Computed values

plumbous oxide (PbO) (P4/nmm, tetragonal), two-dimensional (2D) nanosheet, 1 monolayer by DFT-LDA → ionization potential 4.84 eV
MoSTe (P6_3mc, hexagonal), two-dimensional (2D) nanosheet, 1 monolayer by r2SCAN+rVV10 (remark: doubtful) → ionization potential 4.59 eV
β-plumbous fluoride(1 1 1) surface, 3.5 Å thin film by DFT-LDA → ionization potential 7.25 eV
3R-moly disulfide, two-dimensional (2D) nanosheet, 3-layer slab by HSE06@PBE (remark: doubtful) → ionization potential 5.44 eV [experimental value: MoS2 (2H monolayer, P63/mmc): ionisation energy = 6.02 eV (monolayer, UPS)]
GaAlIn10Te12, two-dimensional (2D) nanosheet by DFT-LDA (remark: doubtful) → ionization potential 5.56 eV
β-zirconium chloronitride, two-dimensional (2D) nanosheet, 2-layer slab by rev-vdW-DF2 → ionization potential 6.77 eV
GaS (P-6m2), sheet, 1 layer by r2SCAN+D3(BJ) → ionization potential 6.60 eV [experimental value: GaS (P63/mmc): ionisation energy = 6.5 eV (ultraviolet photoemission in ultrahigh vacuum)]
ordered GaP0.5As0.5(11-20) surface (P3m1, trigonal), 7.8 Å thin film by DFT-LDA → ionization potential 5.49 eV
MgZn2O3 (Imm2), (010) surface, 9.8 Å film by GGA-PBE → ionization potential 6.09 eV
elemental silicon (Si), (1 1 0) surface, hydrogen-terminated film, 7.7 Å thick by DFT-LDA → ionization potential 4.87 eV
ordered Hf0.5Zr0.5S2 (C2/m, monoclinic), two-dimensional (2D) nanosheet, 1 monolayer by PBE+D3(BJ) → ionization potential 6.37 eV
thallium monoiodide (TlI) (Fm-3m, cubic), (1 1 0) surface, 15.1 Å thin film by GGA-PBE → ionization potential 5.40 eV [experimental value: TlI (Cmcm): ionisation energy = 5.6 eV (photoelectric emission)]
GeSnO4 (Cmmm), (010) surface, 10.0 Å film by HSE06@PBE → ionization potential 8.46 eV
ordered Mg0.5Zn0.5S0.5Se0.5(11-20) surface (P3m1, trigonal), 10.0 Å thin film by r²SCAN → ionization potential 6.26 eV
Al2SeS (R3m), sheet, 1 layer by PBE0@PBE (remark: doubtful) → ionization potential 6.89 eV
t-tellurium(0001) surface, 6.0 Å thin film by GGA-PBEsol → ionization potential 5.39 eV [experimental value: Te (P3121): ionisation energy = 4.9 eV (photoemission threshold)]